Calculated properties

C34H42N6NiS4 (P-1) by HSE06+D3(BJ) (remark: doubtful: the cell isn't fully relaxed) → calculated E_gap 1.35 eV
CoAg3Au2Sn8 (Pm) by DFT-LDA → calculated E_gap 0.00 eV
C14H4Se12 (P-1), on the lattice of C14H4S12 by r2SCAN+D3(BJ)-ATM → calculated E_gap 0.57 eV
Lu2ScAlO6 (C2/m), +1.5% uniaxial strain along [010] by DD-r2SCANH → calculated E_gap 6.62 eV
CuSn (I4/mmm) by DFT (PBEsol) → calculated E_gap 0.00 eV
vacancy-ordered double perovskite Cs2SnCl6 by HSE06@PBE → calculated E_gap 4.03 eV; vs experiment: optical gap = 4.89 eV (powder, diffuse reflectance)
Ta3NbW2Pt2 (Pmm2) by MS-B86bl → calculated E_gap 0.00 eV
Y2ScInO6 (R-3) by QSGW → calculated E_gap 6.90 eV
BaCoGa6 (P4/mmm), at 15 GPa by DFT (PBEsol) → calculated E_gap 0.00 eV
Ti2Mo5Co (Pmmm), +1% uniaxial strain along [100] by HSEsol → calculated E_gap 0.00 eV
Fe5Al3 (Cmmm), -0.75% uniaxial strain along [001] by DFT (PBEsol) → calculated E_gap 0.00 eV
Ti2SSeTe2 (R3m) by r2SCAN+D3(BJ) → calculated E_gap 0.33 eV
Sc3Ag3VSe8 (R-3m) by HISS → calculated E_gap 0.00 eV
RbCdInI4Br2 (C2), -0.75% biaxial strain in the (001) plane by HSE06 hybrid DFT → calculated E_gap 2.99 eV
Mn5Fe2Ni3 (P4/mmm) by HSE06 hybrid DFT → calculated E_gap 0.00 eV
CSe2 (Pnma) by DD-r2SCANH → calculated E_gap 4.41 eV